First-principles data

PBEsol predicts that WTiO4 in P21/c (+1% uniaxial strain along [100]) has a calculated energy band gap of 0.0 eV.

PBEsol gives IrCuAl2 in No. 67 (ε_biax = +1.2% in the (010) plane) a V/N of 13 Å^3/atom.

r2SCAN gives NaCr2S4 in P2/m a net magnetic moment μ of 0.7 Bohr magnetons per atom.

SevenNet-l3i5 (machine-learned potential) predicts that Ag3Cu3Sn2 in No. 25 ([010], [001] shear strain component = +4.5%) has an E_strained − E_unstrained of 1.474 meV per atom and a τ of 0.626 GPa.

CHGNet 0.3.0 (machine-learned potential) gives InGaO3 in No. 148 (+1% equibiaxial strain in (0001), other strain components zero) an E_strained − E_unstrained of 2.636 meV per atom and a mean in-plane stress (negative in compression) of 3.748 GPa.

PBE+D3(BJ) predicts that BiSbSeTe2 in R3m (+1.2% biaxial strain in the (0001) plane) has a lowest optical-branch frequency at the BZ center (negative for an imaginary mode) of 44.99 cm^-1.

r2SCAN gives Os in No. 194 (remark: without LO-TO splitting) a top zone-centre optical mode of 219 cm^-1.

LAK gives ordered BeIr2Ga0.5Al0.5 in No. 166 (ε_biax = -0.8% in the (0001) plane) an average DOS within approximately ±0.2 eV of the Fermi level of 0.217 states/eV per atom.

LAK predicts that TiMoN2 in No. 194 has an average DOS within approximately ±0.2 eV of the Fermi level of 0.599 states/eV per atom.

PBEsol gives La3In4Cl in No. 140 (-4.5% equibiaxial strain in (100), other strain components zero) an average nearest-neighbour interatomic distance of 2.858 Å, a smallest first-neighbour distance of chlorine of 2.779 Å and a first-shell Cl bond distance (max.) of 3.265 Å.

PET-OMat-S (machine-learned potential) predicts that CsSb in No. 216 has a formation energy per atom of 0.4 eV atom⁻¹.

PBEsol gives CdB2ZrO6 in No. 148 (ε_biax = +1% in the (0001) plane) a direction-averaged hole mass m_h (harmonic mean) of 1.166 m_0, an E_strained − E_unstrained of 1.695 meV per atom and a mean in-plane stress (negative in compression) of 2.580 GPa.

PBEsol gives PbF2 in No. 92 (with the lattice vectors of SnF2) a lowest optical-branch frequency at the BZ center (negative for an imaginary mode) of 24.18 cm^-1, an ε_∞ (isotropic average) of 3.497, a mean long-wavelength refractive index of 1.870 and a birefringence (n_e − n_o) of 0.031. Experiment gives unstrained PbF2 (fluorite, Fm-3m) an electronic permittivity of 2.9 (approximate value). Experiment gives unstrained PbF2 (phase not stated) a refractive index of 1.7 (infrared).

PBE+D3(BJ) gives Sn4ZrSe10 in No. 164 a V/N of 25 Å^3/atom.

MACE-MPA-0 (machine-learned potential) gives SnGe3Si8 in No. 156 a formation energy per atom of 0.1 eV atom⁻¹.

PBE+D3 gives ordered GaTe0.5Se0.5 in No. 160 a calculated energy band gap of 0.4 eV. Measurements on GaTe0.5Se0.5 (alloy, monoclinic, C2/m) find a band gap of 1.8 eV (nanostructure, photoluminescence).

PET-OMAD-S (machine-learned potential) predicts that Ta4WHfC6 in No. 156 has a lowest optical-branch frequency at the BZ center (negative for an imaginary mode) of 62.05 cm^-1.

PBE predicts that TiSiO4 in No. 3 has a formation energy per atom of -2.9 eV atom⁻¹.

MACE-MPA-0 (machine-learned potential) predicts that Ti3Ta2Pt4Cu in No. 99 has a K_0 of 196 GPa.

PBEsol gives Ru5CuAl6 in Cmmm (-3.6% uniaxial strain along [001]) a first-shell Al bond distance (max.) of 3.134 Å and an average lateral strain of 1.089 %.

r²SCAN+D3(BJ) predicts that Be3MgO4 in No. 121 has a calculated direct gap E_g,dir of 6.702 eV.

PBE predicts that CoAg2Al3 in No. 156 (uniaxial strain ∥ [1-100]: -2%) has a V/N of 15 Å^3/atom.

WC predicts that PtCoO2 delafossite (remark: doubtful) has an average DOS within approximately ±0.2 eV of the Fermi level of 0.154 states/eV per atom and an avg. Fermi velocity v_F of 6.765 10⁵ m/s.

PBEsol predicts that IrPt in No. 221 has a crystal density of 21.64 g/cm^3, an average nearest-neighbour interatomic distance of 2.682 Å, a cell parameter a of 3.097 Å and an avg. NN distance at the Ir site (8 neighbors) of 2.682 Å.

HSE06 gives Sc3BSn in No. 221 (uniaxial strain ∥ [111]: +1%) (remark: doubtful: the step to a band edge, which was taken from another method's bands, may not hold here) a calculated energy band gap of 0.0 eV.

PBEsol gives Ti4Al2CN in No. 164 (ε_biax = -2.4% in the (10-10) plane) a calculated energy band gap of 0.0 eV.

PBE gives SnWO5 in No. 31 (uniaxial strain ∥ [100]: +3%) a cell parameter a of 3.931 Å, a cell length b of 3.888 Å, a unit-cell edge length c of 13.42 Å, a crystal density of 6.196 g/cm^3, an average nearest-neighbour interatomic distance of 1.902 Å and a smallest first-neighbour distance of tin of 1.950 Å.

LDA gives ScGaO3 in No. 12 a direction-averaged hole mass m_h (harmonic mean) of 1.976 m_0.

LDA predicts that YGaN2 in No. 156 has a calculated direct gap E_g,dir of 1.163 eV.

PBEsol predicts that TaNbCN in No. 123 ([001] axis strained by +4.5%, remaining dimensions unchanged) has an average DOS within approximately ±0.2 eV of the Fermi level of 0.407 states/eV per atom and an avg. Fermi velocity v_F of 7.955 10⁵ m/s.

PET-OMAD-S (machine-learned potential) predicts that Ta2Zr2C3Si in No. 160 has a Hill shear modulus of 90.51 GPa, an E_Hill of 235.8 GPa, a c11 of 338.8 GPa, a c12 of 115.1 GPa, a c13 of 144.2 GPa and a c33 of 308.4 GPa.

HSE06@PBE gives Na2LaLuS4 in No. 12 a calculated direct gap E_g,dir of 3.513 eV.